Simulation summary

| Formula | Space group | System | Functional | Remark | Result | observed |
|---|---|---|---|---|---|---|
| tetragonal ordered Sc0.5In0.5N | P4/nmm, no. 129 | - | DFT-PBEsol | doubtful: it includes the strain energy of another functional's geometry | formation energy -0.92 eV per atom | - |
| tetragonal MnGe3Se3Te | P4/mmm, no. 123 | - | DFT-PBE | not the ground state; doubtful | density of states within about 0.2 eV of the Fermi level 0.067 states/eV per atom; spin polarisation near the Fermi level -0.59 % | - |
| monoclinic ordered PbSnSe0.5S0.5Te | Pm, no. 6 | biaxial ε∥ = +1%, (001) plane | DFT-PBE | - | volume 31.3 Å³ per atom | - |
| orthorhombic Au2PbPSb | Amm2, no. 38 | - | DFT-PBE | - | calculated band gap 0.00 eV | - |
| rhombohedral Cu7Al | R-3m, no. 166 | biaxial ε∥ = -0.8%, (11-20) plane | DFT-PBEsol | - | volume 11.7 Å³ per atom | - |
| rhombohedral sodium niobate | R3c, no. 161 | -1.5% [0001] uniaxial strain | DFT-PBE | - | lattice constant a 5.559 Å; lattice constant c 13.69 Å; density 4.457 g/cm³; mean distance to the nearest neighbour 2.004 Å; shortest distance from O to its first shell of neighbours 1.894 Å; longest distance from O to its first shell of neighbours 1.894 Å | unstrained NaNbO3 (R3c): a = 5.481, c = 13.685 Å (12 K, neutron powder diffraction); unstrained NaNbO3 (orthorhombic, Pbcm): density 4.55 g/cm³ |
| Cu3Au-type PtNi3 | - | - | vdW-DF-cx | - | lowest optical phonon at the zone centre (negative if imaginary) 174.9 cm⁻¹ | - |
| hexagonal tungsten mononitride (WN) | P63mc, no. 186 | - | PBE+SOC | - | volume 11.9 Å³ per atom | WN (P-6m2): volume 10.23 Å³/atom (diffraction) |
| tetragonal Ba2RuTaO6 | P4/mmm, no. 123 | (001)-plane biaxial strain: +3%, cell clamped out of plane | hybrid DFT (HSE06) | - | largest spin moment on one atom 0.786 μB | - |
| B5P3As2 | R3m | +2% biaxial strain in the (0001) plane | MACE-MPA-0 (machine-learned potential) | - | energy relative to the unstrained cell 11.33 meV/atom; mean in-plane stress, positive in tension 7.001 GPa | - |
| orthorhombic Mg2RuO4 | Cmce, no. 64 | - | SCAN | doubtful: the run may have ended in a false, metastable or unconverged electronic or spin state | magnetic moment 0.02 μB per atom | - |
| tetragonal MgAg2SiTe4 | I-4, no. 82 | - | DFT-PBEsol | - | formation energy -0.22 eV per atom | - |